Computed values

r2SCAN+rVV10 gives WMoS2Te2 (Pm) a volume per atom of 22.0 Å³/atom.
DFT-PBEsol gives Mg2AgInSe4 (I-42m) a calculated largest gap near E_F of 1.088 eV and a calculated energy gap between occupied and unoccupied states of 1.088 eV.
HLE17 predicts that the (1 0 0) facet of InGa2As2Sb (Imm2) (4.2 Å film) has a calculated band gap E_g of 1.65 eV.
hybrid DFT (HSE06) predicts that the (11-20) facet of Ba2PI (R-3m) (11.7 Å film) has a surface energy γ of 0.54 J/m2.
DFT (r2SCAN) predicts that the (0 0 1) facet of Ta2PtPd4 (C2/m) (12.6 Å film) has a density of states within about 0.2 eV of the Fermi energy of 0.464 states/eV per atom.
PET-OMat-S (machine-learned potential) gives the (11-20) surface of HfCo2P2 (P-3m1) (12.7 Å film) a surface energy γ of 1.81 J/m2.
hybrid DFT (HSE06) gives HfPt2NiSi4 (Pm) a density of states within about 0.4 eV of the Fermi energy of 0.250 states/eV per atom.
TM gives the (11-20) surface of NaZrS2 (R-3m) (3.6 Å film) (remark: doubtful: it includes the strain energy of another functional's geometry) a surface energy γ of 0.85 J/m2.
DFT (r2SCAN) predicts that the point defect S_{O} (next to 1 Fe) in K2NaFeO3 (Cmme) (1 in 12) has a net magnetic moment of the simulation cell (spin only) of 0.000 Bohr magnetons and a max. atomic spin moment m_s of 3.690 Bohr magnetons.
r2SCAN+D3(BJ) predicts that Y2Sc4Sn3O2 (I4/mmm) has a density of states within about 0.4 eV of the Fermi energy of 0.504 states/eV per atom.
DFT-PBEsol gives the (0 0 1) facet of Mn4GeS8 (F-43m) (9.3 Å film) a total magnetic moment per atom of 0.28 μ_B/atom.
hybrid DFT (HSE06) predicts that the neutral point defect v_{Zr} in Zr2VCo3 (R-3m) (24-atom cell, from the pure elements) (remark: doubtful: it includes the strain energy of another functional's geometry) has a formation energy E_f of 1.97 eV.
hybrid DFT (HSE06) predicts that PtBiS (P2_13) (remark: doubtful: it includes the strain energy of another functional's geometry) has an E_form of -0.37 eV per atom.
MACE-MPA-0 (machine-learned potential) predicts that RbAgC2 (P4/mmm) has a volume per atom of 27.1 Å³/atom.
PET-OMat-S (machine-learned potential) predicts that the (1 0 0) facet of TaNi2Al5 (I4/mmm) (3.9 Å film) has a surface energy γ of 1.72 J/m2.
MACE-MPA-0 (machine-learned potential) predicts that the (1 1 0) facet of MgRhCoSi (F-43m) (6.2 Å film) has a surface energy γ of 1.35 J/m2.
hybrid DFT (HSE06) predicts that the (0 1 0) facet of CdZn3S3Se (Cm) (9.8 Å film) has a surface energy γ of 0.36 J/m2.
hybrid DFT (HSE06) gives Mg2Zn3S4Se (I-4m2) a volume per atom of 21.7 Å³/atom.
hybrid DFT (HSE06) gives the neutral point defect V_{O} (site 1 of 2) in LuSi2TaO8 (I-4m2) (36-atom cell, from the pure elements) a formation energy E_f of 5.90 eV.
DFT (r2SCAN) gives InPS2Se2 (C2) a conduction-band effective mass of 0.87 mₑ.
SevenNet-l3i5 (machine-learned potential) predicts that IrNiCu2 (P4mm) (remark: without LO-TO splitting) has a highest-frequency Γ mode without LO–TO splitting of 208 cm^-1.
r2SCAN+rVV10 gives the (10-10) facet of Sc2Fe3Cu (P6_3/mmc) (4.2 Å film) a density of states within about 0.2 eV of the Fermi energy of 0.849 states/eV per atom, a degree of spin polarisation around E_F of -44.96 % and a max. atomic spin moment m_s of 2.829 Bohr magnetons.
PBEsol+DMFT predicts that a vanadium atom occupying a W lattice site (site 3 of 3) in TaW6 (I4/mmm) (1 in 30) has a largest lasting magnetic moment of any d shell in the paramagnetic regime of 0.094 Bohr magnetons and a largest instantaneous d-electron local moment of 1.776 Bohr magnetons.
DFT (r2SCAN) gives the neutral point defect Pd_{Rh} (next to 2 Pd and 10 Rh) in Rh8Pd (I4/mmm) (27-atom cell, Rh-rich) a formation energy E_f of -0.05 eV.
DFT (r2SCAN) predicts that the point defect Pb_{Sn} in a sheet of Hf2SnSe6 (1 in 4) has a substitutional energy of 0.97 eV.
r2SCAN+D3(BJ)-ATM gives a neutral I vacancy in HfTeHI (R3m) (28-atom cell) (remark: doubtful: the moment doesn't fit the electron count, so bands are partly filled on this k-mesh) a net magnetic moment of the simulation cell (spin only) of 0.852 Bohr magnetons and a max. atomic spin moment m_s of 0.046 Bohr magnetons.
rev-vdW-DF2 gives the neutral point defect V_{Sb} (3-fold site) in Sb2S2Se (C2/m) (30-atom cell) a calculated largest gap near E_F of 0.846 eV and a calculated energy gap between occupied and unoccupied states of 0.000 eV. In the lab, Sb2S2Se (alloy, Pnma) shows a band gap of 1.42 eV (film, optical transmission).
DFT-PBEsol predicts that the point defect Sb_{Bi} in Gd3Au3Bi4 (I-43d) (1 in 16) (remark: doubtful: the k-points may have missed a band edge, or a crossing of bands) has a calculated largest gap near E_F of 0.336 eV and a calculated energy gap between occupied and unoccupied states of 0.336 eV.
r2SCAN+rVV10 gives the (11-20) facet of Cd2Zn3STe4 (R3m) (8.6 Å film) a calculated smallest direct gap of 2.036 eV.
r2SCAN+SOC gives the (11-20) surface of Zr4SiC2P (P-6m2) (6.7 Å film) a work function of 3.08 eV.
HSE12 predicts that Co substituting for Pt (site 2 of 2) in FePt3 (P4/mmm) (1 in 24) (remark: doubtful) has a net magnetic moment of the simulation cell (spin only) of 4.635 Bohr magnetons.
OFR2 predicts that the neutral point defect V_{Zn} (4-fold site) in Sr2Ag4Zn3In (P-4m2) (30-atom cell) has a density of states within about 0.4 eV of the Fermi energy of 0.469 states/eV per atom.